barium strontium iridium oxide (BaSrIrO₄) in I4mm, (001)-plane biaxial strain: +1.2%
functional: MACE-MPA-0 (machine-learned potential)
mean atomic volume: 15.3 A^3/atom

titanium nitride (TiN), (110)-plane biaxial strain: -1.5%
functional: GFN1-xTB (tight binding)
mean atomic volume: 9.0 A^3/atom
observed: unstrained TiN (Fm-3m): volume 9.51 Å³/atom (diffraction)

molybdenum indium selenide (Mo₃InSe₃) in P6₃/m, ε_[11-20] = +1.5%, uniaxial
functional: PET-OMat-S (machine-learned potential)
mean atomic volume: 23.1 A^3/atom

hafnium molybdenum nitride (HfMo₃N₄) in P2/m, (001)-plane biaxial strain: -1%
functional: DFT-PBE
mean atomic volume: 10.4 A^3/atom

Zn₄Hg₄S₇Se in P3m1
functional: PET-OMat-S (machine-learned potential)
mean atomic volume: 23.9 A^3/atom

Nb₄Zr₂C₃N₃ in P3m1, (10-10)-plane biaxial strain: +1.2%
functional: DFT-PBE
mean atomic volume: 11.6 A^3/atom

niobium ruthenium oxide (NbRuO₄) in Cmmm, (010)-plane biaxial strain: -1%
functional: DFT (r2SCAN)
mean atomic volume: 11.0 A^3/atom

Sn3SiSe8 in Immm
functional: MACE-MPA-0 (machine-learned potential)
mean atomic volume: 26.7 A^3/atom

Ag in Fm-3m
functional: GFN1-xTB (tight binding)
mean atomic volume: 18.9 A^3/atom
observed: volume 16.87 Å³/atom (diffraction)

LuGdTe2 in R-3m
functional: PET-OMat-S (machine-learned potential)
mean atomic volume: 29.1 A^3/atom

sigma-AlTa₂ in P4₂/mnm, at a pressure of 5 GPa
functional: EAM (force field)
mean atomic volume: 17.5 A^3/atom

MnFeAs2O6 in Cm
functional: DFT-PBE
mean atomic volume: 13.4 A^3/atom

intermetallic CoAgCu₂ in P2
functional: DFT-PBEsol
mean atomic volume: 12.5 A^3/atom

intermetallic Ag₃Cu₃Sn₂ in Pmm2, (100)-plane biaxial strain: +1.5%
functional: PET-MAD-S 1.6 (machine-learned potential)
mean atomic volume: 16.8 A^3/atom

potassium vanadium oxide (K₃VO₄) in I-42m
functional: PET-MAD-S 1.6 (machine-learned potential)
mean atomic volume: 20.1 A^3/atom
observed: volume 17.82 Å³/atom (diffraction)

ordered In₀.₅Ga₀.₅N in P3m1, (0001)-plane biaxial strain: +1%
functional: DFT-PBEsol
mean atomic volume: 13.5 A^3/atom

WC-type ZrS in P-6m2
functional: DFT-PBEsol
mean atomic volume: 17.3 A^3/atom
observed: ZrS (P4/nmm): volume 19.88 Å³/atom (diffraction)

Ge4SSe3 in Pm
functional: rev-vdW-DF2
mean atomic volume: 22.8 A^3/atom

AlB₇N₈ in P-6m2
functional: PBE+D3(BJ)
mean atomic volume: 9.9 A^3/atom

monoclinic Li₂CO₃, (100)-plane biaxial strain: -2.25%
functional: PET-OMat-S (machine-learned potential)
mean atomic volume: 9.8 A^3/atom
observed: unstrained Li2CO3 (C2/c): volume 9.73 Å³/atom (diffraction)

ordered WS₁.₅Se₀.₅ in P3m1, (0001)-plane biaxial strain: -0.5%
functional: PBE+D3(BJ)
mean atomic volume: 17.8 A^3/atom

ordered W₀.₅Mo₀.₅O₃ in Imma, (001)-plane biaxial strain: +3%
functional: PET-MAD-S 1.6 (machine-learned potential)
mean atomic volume: 14.5 A^3/atom

rock-salt BaTe
functional: DFT (r2SCAN)
mean atomic volume: 44.0 A^3/atom
observed: volume 42.62 Å³/atom (diffraction)

Pb2HgGa2O6 in R-3m
functional: MACE-MPA-0 (machine-learned potential)
mean atomic volume: 17.7 A^3/atom